When In₂AlNAs₂ in P3m1 is calculated with GGA-PBE, the mean atomic volume is 23 A^3/atom.
When Cu₅Ge₂ in R3̄m (biaxially strained by -3.6% in the (0001) plane) is calculated with GGA-PBE, the mean atomic volume is 14 A^3/atom.
Measurements on Nb5N6 (P63/mcm) find a volume of 11.02 Å³/atom (diffraction). When Nb₅N₆ in P6₃/mcm is calculated with GGA-PBE, the mean atomic volume is 11 A^3/atom.
When HfB2 (P6/mmm) is measured, the volume is 9.90 Å³/atom (diffraction). We ran LDA on AlB2-type hafnium diboride in P6/mmm and found that its mean atomic volume is 10 A^3/atom.
When Mg₂Cd₃Hg₃Te₈ in P222 is calculated with r²SCAN, the mean atomic volume is 35 A^3/atom.
When BaSbCl in Cc is calculated with GGA-PBEsol, the mean atomic volume is 36 A^3/atom.
As measured, Si3N4 (P63/m) has a volume of 10.39 Å³/atom (200 K, diffraction). We ran PET-MAD-S 1.6 (machine-learned potential) on β-Si3N4 in P63/m and found that its mean atomic volume is 10 A^3/atom.
When B₃P₂N in Cmc2₁ is calculated with GGA-PBEsol, the mean atomic volume is 10 A^3/atom.
We ran LDA on Sc2AlN3 in P-3m1 and found that its mean atomic volume is 10 A^3/atom.
As measured, unstrained AlCu (C2/m) has a volume of 14.03 Å³/atom (diffraction). When eta2-AlCu (biaxially strained by +1.6% in the (100) plane) is calculated with PET-OMat-S (machine-learned potential), the mean atomic volume is 14 A^3/atom.
When InGaTe₂ in R3m is calculated with r2SCAN+rVV10, the mean atomic volume is 33 A^3/atom.
When AlB5N6 in Amm2 (at 3 GPa) is calculated with rev-vdW-DF2, the mean atomic volume is 9 A^3/atom.
We ran GGA-PBEsol on TaW₇N₈ in Fmm2 and found that its mean atomic volume is 10 A^3/atom.
We ran MACE-MPA-0 (machine-learned potential) on BaLaBiCl8 in C2 and found that its mean atomic volume is 27 A^3/atom.
Experimentally, RuAs2 (Pnnm) at ambient pressure has a volume of 16.61 Å³/atom (diffraction). When marcasite-type RuAs2 in Pnnm (at 4 GPa) is calculated with r²SCAN, the mean atomic volume is 16 A^3/atom.
We ran GGA-PBE on Cu₂NiSe₃ in P6̄m2 and found that its mean atomic volume is 20 A^3/atom.
When GdLaCo₄Ni₆ in Pmmm is calculated with PBE+U, the mean atomic volume is 14 A^3/atom.
We ran LDA on CoNi2Si6 in Cmcm and found that its mean atomic volume is 13 A^3/atom.
When Se (P21/c) is measured, the volume is 28.47 Å³/atom (173 K, diffraction). We ran PBE+D3(BJ) on Se in C2/m and found that its mean atomic volume is 22 A^3/atom.
When MgZn5O6 in Cm is calculated with GGA-PBE, the mean atomic volume is 12 A^3/atom.
Experimentally, unstrained B6O (R-3m) has a volume of 7.34 Å³/atom (diffraction). We ran MACE-MPA-0 (machine-learned potential) on alpha-boron suboxide (-3% [0001] uniaxial strain) and found that its mean atomic volume is 7 A^3/atom.
We ran GFN1-xTB (tight binding) on WMoS₄ in Pm (biaxially strained by +2.25% in the (001) plane) and found that its mean atomic volume is 18 A^3/atom.
In experiments on IrTe2 (C2), the volume is 23.77 Å³/atom (100 K, diffraction). We ran GGA-PBE on iridium ditelluride in Pnnm and found that its mean atomic volume is 25 A^3/atom.
When InGaPSb in P3m1 (biaxially strained by -1.2% in the (0001) plane) is calculated with PET-OMat-S (machine-learned potential), the mean atomic volume is 28 A^3/atom.
When Cu (Fm-3m) is measured, the volume is 11.81 Å³/atom (diffraction). When Cu in I4/mmm is calculated with r²SCAN, the mean atomic volume is 12 A^3/atom.
In experiments on unstrained V3Pt (Pm-3n), the volume is 13.89 Å³/atom (diffraction). When A15 V₃Pt in Pm3̄n (biaxially strained by -1.5% in the (110) plane) is calculated with GGA-PBE, the mean atomic volume is 14 A^3/atom.
Experimentally, Sb (R-3m) has a volume of 29.96 Å³/atom (4 K, diffraction). We ran PET-MAD-S 1.6 (machine-learned potential) on rhombohedral antimony and found that its mean atomic volume is 32 A^3/atom.
We ran GGA-PBEsol on HfVSe₄ in Pc (biaxially strained by -0.75% in the (001) plane) and found that its mean atomic volume is 21 A^3/atom.
We ran revPBE on K₂SbNbO₆ in P4/mmm (under 10 GPa pressure) and found that its mean atomic volume is 13 A^3/atom.
We ran rev-vdW-DF2 on ScGe2SbSe5 in P3m1 (-2.25% biaxial strain in the (0001) plane) and found that its mean atomic volume is 23 A^3/atom.
When HfTiC2 in R-3m is calculated with GGA-PBEsol, the mean atomic volume is 11 A^3/atom.
When InGaS2 in P4/mmm is calculated with PET-MAD-S 1.6 (machine-learned potential), the mean atomic volume is 20 A^3/atom.